AlIn₃P₄ [P-43m] | DFT (r2SCAN) | V/N: 24.3 A^3/atom
CGe₅Si₆ [P3m1], +3% biaxial strain in (0001), no Poisson relaxation | DFT (LDA) | calculated band gap Eg: 0.00 eV
Pb₈PdZn [C222] | DFT (PBEsol) | calculated band gap Eg: 0.00 eV
Ag (silver) [I4/mmm] | GFN1-xTB (tight binding) | structural energy difference ΔE relative to the fcc phase: 34.16 meV/atom
Ge₂Ni₅Si₃ [C2/m] | DFT (r2SCAN) | average DOS within approximately ±0.2 eV of the Fermi level: 0.467 states/eV per atom
InNaS [P4/mmm] | DFT (LDA) | average DOS within approximately ±0.2 eV of the Fermi level: 0.304 states/eV per atom | mean Fermi velocity ⟨vF⟩: 6.930 10⁵ m/s | isotropic shear modulus μ (Hill approximation): 17.12 GPa | Young's modulus (Voigt–Reuss–Hill average): 42.91 GPa | elastic stiffness coefficient c11: 46.34 GPa | elastic stiffness coefficient c12: 25.50 GPa
Zn2Sn2P3As [C2], -1% biaxial strain in the (010) plane | DFT (PBEsol) | V/N: 22.7 A^3/atom
SSeZr, isolated sheet, isotropic in-plane strain of +3% | PET-OMat-S (machine-learned potential) | E_strain: 17.03 meV/atom | average in-plane stress σ2D (+ tensile, − compressive): 2.133 N/m
C₃Sn [P-4m2], uniaxially strained by -1.6% along [001] | DFT (PBE) | lattice constant a: 2.996 Å | c lattice constant: 4.591 Å | D_calc: 6.237 g cm⁻³ | average nearest-neighbor distance: 1.806 Å | shortest bond length from Sn to its first coordination sphere: 2.104 Å | longest Sn bond length in the first coordination shell: 2.104 Å
A15 IrTi₃ [Pm-3n] | DFT (r2SCAN) | V/N: 15.6 A^3/atom [measured: volume 15.64 Å³/atom (diffraction)]
AlInO₃ [R3c] | DFT (PBE) | elastic stiffness coefficient c33: 239.8 GPa | elastic stiffness coefficient c44: 85.65 GPa
CaCo₂Se₄ [Fd-3m] | DFT (PBEsol) | B0: 81 GPa